Formula & Symmetry & Method & Result & experimental value \\
\hline
ordered Ta0.5Nb0.5Co3 & P4/mmm & r2SCAN & volumetric mass density 11.15 g/cm3; average nearest-neighbor distance ⟨dNN⟩ 2.545 Å; average nearest-neighbor distance around Ta (CN = 12) 2.547 Å; average nearest-neighbor distance around Nb (CN = 12) 2.545 Å & - \\
Zn2Sn2PBiSb2 & C2 & PBEsol & volumetric mass density 6.046 g/cm3; average nearest-neighbor distance ⟨dNN⟩ 2.517 Å; a-axis length 13.72 Å; lattice parameter b 6.167 Å; unit cell dimension c 6.171 Å; β angle of the conventional unit cell 116.4 ° & - \\
HfZr2Pt3Al3 & Amm2 & r2SCAN & volumetric mass density 10.78 g/cm3; average nearest-neighbor distance around Zr (CN = 11) 2.995 Å & - \\
NaLiTiF6 & P312 & PBEsol & volumetric mass density 3.073 g/cm3; average nearest-neighbor distance ⟨dNN⟩ 1.944 Å; a-axis length 5.128 Å; unit cell dimension c 4.552 Å; average nearest-neighbor distance around Li (CN = 6) 2.085 Å; average nearest-neighbor distance around Na (CN = 6) 2.239 Å & - \\
Co2Cu2In2BiSb & Pm & r2SCAN & volumetric mass density 9.734 g/cm3; average nearest-neighbor distance ⟨dNN⟩ 2.595 Å; a-axis length 5.252 Å; lattice parameter b 3.970 Å; unit cell dimension c 6.590 Å; β angle of the conventional unit cell 90.74 ° & - \\
ordered VSe1.75S0.25 & P3m1 & rVV10 & volumetric mass density 5.323 g/cm3; average nearest-neighbor distance ⟨dNN⟩ 2.440 Å; a-axis length 6.862 Å; unit cell dimension c 6.034 Å; average nearest-neighbor distance around Se (CN = 3) 2.533 Å; average nearest-neighbor distance around S (CN = 3) 2.346 Å & - \\
La4AsN3 & Pm-3m & r2SCAN & volumetric mass density 6.417 g/cm3; average nearest-neighbor distance ⟨dNN⟩ 2.792 Å; a-axis length 5.583 Å; average nearest-neighbor distance around N (CN = 6) 2.792 Å; average nearest-neighbor distance around As (CN = 6) 2.792 Å & - \\
stannite Cu2HgSnS4 & - & r2SCAN & volumetric mass density 5.589 g/cm3; average nearest-neighbor distance ⟨dNN⟩ 2.358 Å; a-axis length 5.589 Å; unit cell dimension c 10.93 Å; average nearest-neighbor distance around S (CN = 4) 2.408 Å & density = 5.646 g/cm³ (stannite, 300 K, X-ray), a = 5.582, c = 10.893 Å (powder XRD) \\
Sr4Ir2Cd3In & Cm & r2SCAN & volumetric mass density 6.898 g/cm3; average nearest-neighbor distance ⟨dNN⟩ 2.924 Å; a-axis length 11.65 Å; lattice parameter b 4.429 Å; unit cell dimension c 12.02 Å; β angle of the conventional unit cell 112.9 ° & - \\
Nb3MoAl4 intermetallic & I4mm & r2SCAN & volumetric mass density 5.980 g/cm3; average nearest-neighbor distance ⟨dNN⟩ 2.743 Å; a-axis length 4.785 Å; unit cell dimension c 11.70 Å; average nearest-neighbor distance around Mo (CN = 14) 2.973 Å; average nearest-neighbor distance around Nb (CN = 14) 2.982 Å & - \\
lithium barium bismuth antimonide Li4BaBiSb & P2/m & PBEsol & volumetric mass density 4.785 g/cm3; average nearest-neighbor distance ⟨dNN⟩ 2.903 Å; a-axis length 8.270 Å; lattice parameter b 4.775 Å; unit cell dimension c 9.142 Å; β angle of the conventional unit cell 107.6 ° & - \\
InGa3AlP3As2 & C222 & HSE06 & volumetric mass density 4.417 g/cm3; average nearest-neighbor distance ⟨dNN⟩ 2.415 Å; a-axis length 5.627 Å; lattice parameter b 28.15 Å; unit cell dimension c 5.636 Å; average nearest-neighbor distance around In (CN = 4) 2.527 Å & - \\